According to vdW-DF-cx, orthorhombic AlGaB₂N₄ (space group Amm2) has a volume per atom of 8.3 Å3/atom.

According to HSE06@PBE, tetragonal MoZrO₅ (space group I4mm) (at 4 GPa) has a computed VBM–CBM gap of 2.73 eV.

As measured, AlN (F-43m) has a highest zone-centre phonon of 646 cm⁻¹ (film, infrared spectroscopic ellipsometry). At the LDA level, wurtzite AlN (uniaxial strain ∥ [0001]: +0.8%) (remark: without LO-TO splitting) shows a highest-frequency Γ mode without LO–TO splitting of 726 cm⁻¹.

According to PET-OMAD-S (machine-learned potential), tetragonal Mo₄VSi₁₀ (space group I4/mmm) has a bulk elastic modulus of 196 GPa.

According to PBE, hexagonal Sn₄Cr₃Y₄Li (space group P6₃mc) has a formation energy per atom of -0.35 eV atom⁻¹.

At the PBEsol level, monoclinic Al₂In₄Sb₂PN₃ (space group Pm) (at the lattice parameters of Ga₄Al₂Sb₂PN₃) shows a density of states N(E) averaged over approximately E_F ± 0.4 eV of 0.283 states/eV per atom.

Experiment gives CoMo2S4 (C2/m) a = 13.091, b = 3.277, c = 5.897 Å (diffraction, on the paper's own axes). According to PBE, monoclinic CoMo₂S₄ (space group C2/m) ((010) biaxial strain, ε = -2.25%) has an a-axis lattice constant of 12.11 Å, a length of lattice vector b of 3.251 Å, a cell parameter along the c axis of 5.787 Å, a ρ of 6.084 g/cc, a ⟨d_NN⟩ of 2.306 Å and a shortest Mo nearest-neighbour distance of 2.360 Å.

Experimentally, unstrained NaSn2As2 (R-3m) has a volume of 25.55 Å³/atom (diffraction). According to PET-OMAD-S (machine-learned potential), NaSn2As2 (space group R-3m) (+0.75% biaxial strain in the (0001) plane) has a volume per atom of 25.8 Å3/atom.

At the PBEsol level, antiperovskite InSc₃N (space group Pm-3m) ((001) biaxial strain, ε = -3%) (remark: without LO-TO splitting) shows a highest-frequency Γ mode without LO–TO splitting of 571 cm⁻¹.

According to LDA, tetragonal VSiC₂ (space group P-4m2) has a net spin moment of 0.07 μB per atom.

At the PBE level, VFeNiSi (space group I-4m2) (at 4 GPa) shows a dilatation ΔV/V of -1.835 %.

At the LDA level, Sn2ZrTiO4S2 (space group I4mm) shows an elastic tensor component C13 of 79.19 GPa, an elastic tensor component C33 of 92.21 GPa and an elastic tensor component C44 of 23.62 GPa.

At the optB88-vdW level, Y2Bi2SbCl (space group P3m1) shows a density of states N(E) averaged over approximately E_F ± 0.4 eV of 0.712 states/eV per atom.

At the r²SCAN level, monoclinic V₃WO₈ (space group C2/m) shows a mean bond length between the V site and its 6 nearest neighbours of 1.971 Å.

According to PW91, trigonal Hg₃Se₂Te (space group P3m1) has a computed VBM–CBM gap of 0.00 eV.

According to EAM (force field), orthorhombic Ni₆Pd₃PtFe₂ (space group Pmm2) has a lowest Γ-point phonon frequency excluding acoustic modes (imaginary reported as negative) of 75.57 cm⁻¹.

At the PBEsol level, tetragonal GaIn₂AsN₄ (space group I-4) shows a volume per atom of 14.3 Å3/atom.

According to WC, Mg2Y (space group P63/mmc) has a volume per atom of 25.9 Å3/atom.

According to PBE, MoWCO (space group P3m1) has a bulk elastic modulus of 245 GPa.

According to PBE, SiWO5 (space group I4mm) (at 8 GPa) (remark: doubtful) has a hole effective mass (harmonic mean over directions) of 1.324 mₑ.

According to r²SCAN, monoclinic CoBaPO₅ (space group C2) has a maximum atom-resolved spin moment of 2.850 Bohr magnetons.

At the PBEsol level, rhombohedral AlGaAu₆F₁₂ (space group R-3m) shows a volume per atom of 13.9 Å3/atom.

At the GFN1-xTB (tight binding) level, rock-salt InP (space group Fm-3m) shows an energy difference ΔE with respect to the zincblende phase of -5.68 meV atom⁻¹.

According to PBE, hexagonal NbVC₂ (space group P-6m2) (at the lattice parameters of TaNbC₂) has a ⟨d_NN⟩ of 2.213 Å and a mean bond length between the V site and its 6 nearest neighbours of 2.211 Å.

According to PBE+D3(BJ), orthorhombic MoW₂NbSe₈ (space group Pmm2) ((010) biaxial strain, ε = -0.75%) has a strain energy of 1.678 meV atom⁻¹ and an average of the two in-plane principal stresses (tension taken as positive) of -1.707 GPa.

According to PBEsol, post-perovskite RuCaO₃ (remark: doubtful) has an electronic DOS g(E_F) of 0.546 states/eV per atom.

At the PBE+D3(BJ) level, tetragonal Sn₅MgO₆ (space group P4mm) ((001) biaxial strain, ε = +0.8%) shows an effective mass of electrons of 0.34 mₑ.

At the MACE-MPA-0 (machine-learned potential) level, rhombohedral YSc₄N₅ (space group R-3m) shows a Voigt–Reuss–Hill shear modulus of 150.1 GPa, a polycrystalline Young's modulus (Hill) of 352.9 GPa, an elastic tensor component C11 of 380.1 GPa, an elastic tensor component C12 of 82.66 GPa, an elastic tensor component C13 of 75.34 GPa and an elastic tensor component C33 of 404.9 GPa.

According to PBEsol, monoclinic AlGaIn₂Sb₄ (space group Pm) ((100) biaxial strain, ε = -1.6%) has a strain energy of 3.681 meV atom⁻¹ and an average of the two in-plane principal stresses (tension taken as positive) of -1.173 GPa.

At the LDA level, trigonal ZrSe₂ (space group P-3m1) (uniaxial strain ∥ [11-20]: -1.5%) shows a strain energy of 1.968 meV atom⁻¹ and a stress along the uniaxial loading direction (positive for tension) of -1.741 GPa.

According to mBJ, orthorhombic Ga₂YN₃ (space group Immm) has an effective mass of electrons of 0.18 mₑ.

At the AM05 level, orthorhombic MgF₂ (space group Imma) (initial space group C2/m) (remark: doubtful: it includes the strain energy of another functional's geometry) shows an energy relative to the Imma phase of -0.07 meV atom⁻¹.